DFT results

r2SCAN run on Y6CP2S3 (C2/m) finished: volume = 21.1 Å³ per atom
r2SCAN run on PbCdSn2Te4 (Imma) finished: ΔEf = -0.35 eV atom⁻¹
HSE06 run on Sr2Cu2MgO2Se2 (I4/mmm) (remark: doubtful: it includes the strain energy of another functional's geometry) finished: ΔEf = -1.83 eV atom⁻¹
SevenNet-l3i5 (machine-learned potential) run on Ga3Al2N3As2 (Cm) finished: volume = 15.2 Å³ per atom
r2SCAN run on CaLuSeS (P4mm) finished: lowest zone-center optical phonon frequency (negative if imaginary) = 55.16 1/cm
MACE-MPA-0 (machine-learned potential) run on BAl6As6Sb (R3m) finished: single-crystal elastic constant C44 = 26.30 GPa, Hill-averaged Poisson ratio = 0.328, empirically estimated Vickers hardness = 4.535 GPa, longitudinal sound speed in the polycrystalline material = 5.521 km s⁻¹, aggregate shear-wave velocity VS = 2.795 km s⁻¹, elastic-constant Debye temperature TD = 328.2 K
PET-OMat-S (machine-learned potential) run on SiGe7N16 (R-3) finished: ΔEf = 0.12 eV atom⁻¹
r2SCAN run on FeAs (I41md) finished: ΔEf = 0.10 eV atom⁻¹; vs expt.: FeAs (westerveldite, Pnma): formation enthalpy -43.51 kJ/mol (298.15 K)
r2SCAN run on 4H-SiC (P63mc), +3.6% shear strain between [1-100] and [0001] finished: theoretical min. direct gap = 3.718 eV; vs expt.: unstrained SiC (cubic, F-43m): smallest direct gap 6.0 eV (300 K)
PBEsol run on S (P3121) (remark: without LO-TO splitting) finished: ω_max(Γ) = 473 1/cm; vs expt.: S (orthorhombic S8, Fddd): highest zone-centre phonon 470 cm⁻¹ (powder, Raman)
HSE06 run on Cs4K2SbP (P-6m2) finished: ΔEf = -0.31 eV atom⁻¹
HSE06 run on NaO3I (R3m) finished: theoretical Eg = 3.34 eV
PBEsol run on CoPd4Ni2Cu (P4mm), -1% biaxial strain parallel to (001) finished: lattice parameter a = 2.645 Å, unit cell dimension c = 14.48 Å, D_calc = 10.91 g/cm³, average nearest-neighbour interatomic distance = 2.593 Å, min. Pd–1NN distance = 2.585 Å, maximum first-shell Pd–neighbour separation r_max = 2.645 Å
HSE06 run on K2CdGe (Cmcm), under 3 GPa finished: volume = 30.2 Å³ per atom
r²SCAN+D3(BJ) run on CH6F6N3As (R-3m) finished: lattice parameter a = 8.314 Å, unit cell dimension c = 16.04 Å, D_calc = 2.584 g/cm³
PET-OMat-S (machine-learned potential) run on NiAgAl5 (R3m) finished: ΔEf = -0.04 eV atom⁻¹
r2SCAN run on VPt3 (P63/mmc), spins ferromagnetic finished: volume = 14.7 Å³ per atom; vs expt.: VPt3 (Pm-3m): volume 14.49 Å³/atom (diffraction)
SCAN+rVV10 run on RhLi7 (Fm-3m) finished: volume = 15.1 Å³ per atom
HSE06 run on BaSrPt2Ge6 (Amm2) finished: theoretical Eg = 0.00 eV
PBEsol run on Co5Al (P-62m), under 4 GPa finished: lattice parameter a = 4.268 Å, unit cell dimension c = 3.997 Å, D_calc = 8.468 g/cm³, average nearest-neighbour interatomic distance = 2.446 Å, min. Al–1NN distance = 2.464 Å, maximum first-shell Al–neighbour separation r_max = 2.470 Å
LDA run on Mn (Im-3m), under 10 GPa finished: volume = 9.9 Å³ per atom; vs expt.: Mn (I-43m) at ambient pressure: volume 12.20 Å³/atom (diffraction)
r2SCAN run on Ti3Pt2Cu2Al (Pmm2) finished: mean density of states in a window of roughly ±0.2 eV centred on EF = 0.745 states/eV per atom
RS-DDH run on cubic PbTiO3 (Pm-3m) finished: theoretical min. direct gap = 2.574 eV, optical transition energy (median) = 6.428 eV
MS-B86bl run on BaYCu2Si2 (P-3m1), at the lattice parameters of BaYCu2Ge2 finished: mean density of states in a window of roughly ±0.2 eV centred on EF = 0.417 states/eV per atom
HSE06 run on HfNbInC (P-3m1) finished: lowest zone-center optical phonon frequency (negative if imaginary) = 59.27 1/cm
PBEsol run on MgBeZn2Te4 (P3m1) finished: average electron effective mass = 0.13 m_e
r2SCAN run on D022 NbPd3 (I4/mmm), +2.4% biaxial strain in the (001) plane finished: 589 nm reflectivity = 54.51 %, index of refraction n for 589 nm light = 4.924, 589 nm extinction coefficient = 2.865, index of refraction n for 193 nm light = 0.921, 193 nm extinction coefficient = 2.231
MACE-MPA-0 (machine-learned potential) run on KVSe2 (P63/mmc) finished: G_Hill = 25.96 GPa, modulus of elasticity (Hill average) = 64.73 GPa, single-crystal elastic constant C11 = 72.56 GPa, single-crystal elastic constant C12 = 26.87 GPa, single-crystal elastic constant C13 = 20.77 GPa, single-crystal elastic constant C33 = 104.0 GPa
MS-B86bl run on PbSnTe2 (P-1), ordered variant in C2/m finished: theoretical Eg = 0.29 eV
vdW-DF-cx run on IrGe (P63/mmc) (remark: doubtful: it includes the strain energy of another functional's geometry) finished: ΔEf = -0.15 eV atom⁻¹; vs expt.: IrGe (Pnma): formation enthalpy -66.2 kJ/mol (by direct synthesis calorimetry)
PBEsol run on ScInSe2 (R3m) finished: mean density of states in a window of roughly ±0.2 eV centred on EF = 0.080 states/eV per atom
HSE06 run on NaLiSc2S4 (P3m1), at 16 GPa finished: volume = 15.9 Å³ per atom